Mg<sub>3</sub>WN<sub>4</sub> (#31); a fit to the RPA's screening (on r2SCAN's bands); screening parameter μ 1.33 Å⁻¹
Ba3(PO4)2 (R-3m); r2SCAN+rVV10; V/N 14.5 Å3/atom; vs experimental value: volume 14.64 Å³/atom (diffraction)
η-Ti<sub>4</sub>Ni<sub>2</sub>O; r²SCAN; V/N 12.8 Å3/atom; vs experimental value: volume 12.98 Å³/atom (diffraction)
TlTeS (P21); HSE06; theoretical smallest direct gap 1.32 eV
Al<sub>6</sub>Ge<sub>5</sub> (#167); Boltzmann equation in r2SCAN; relative coherence contribution to the lattice thermal conductivity at room temperature (BTE, r2SCAN) 4.00 %; ratio of maximum to minimum directional lattice thermal conductivity at room temperature from the Boltzmann transport equation with the r2SCAN functional 1.13; lowest directional κ<sub>L</sub> at room temperature (r2SCAN, phonon BTE) 6.21 W/m-K; mean fractional phonon linewidth ⟨Γ/ω⟩ at room temperature from r²SCAN 1.9 %; BTE-calculated mean phonon thermal conductivity κ<sub>ph</sub> at room temperature using the r²SCAN functional 6.48 W/m-K
orthorhombic yttrium chromite; r²SCAN; formation energy -3.22 eV atom⁻¹
Na2Ga5Ge3 (P-4m2); r²SCAN; magnetic moment per atom 0.00 μ_B/atom
Al<sub>2</sub>GeO<sub>5</sub> (#141); HSE06; theoretical E<sub>g</sub> 5.78 eV
Y<sub>4</sub>InSe<sub>3</sub> (#139); phonons alone in r2SCAN, at 300 K; electron MFP at room temperature (r²SCAN, incl. SOC correction if any) 11.3 nm; ρ<sub>ph</sub>(300 K) from r2SCAN with any SOC correction 30.31 uOhm cm
4H-zinc sulphide; G0W0 with spin-orbit coupling; theoretical E<sub>g</sub> 3.70 eV; vs experimental value: band gap 3.85 eV (4H)
Sr<sub>3</sub>FeTiO<sub>7</sub> (#41), temperature: 300; Boltzmann equation in r2SCAN+U; average phonon linewidth-to-frequency ratio at room temperature from the Boltzmann transport equation with r2SCAN+U 3.04 %; coherence fraction κ<sub>C</sub>/κ<sub>L</sub> at room temperature (r2SCAN+U, BTE) 19.32 %
MnRhAs (#189); r²SCAN; average interband ε<sub>2</sub> from 800 to 2500 nm 33.8; mean absorption cross section per unit volume of a small sphere in water at wavelengths from 700 to 1350 nm 5.3 μm² per μm³; mean absorption cross section per unit volume of a small sphere in water at wavelengths from 400 to 700 nm 13.2 μm² per μm³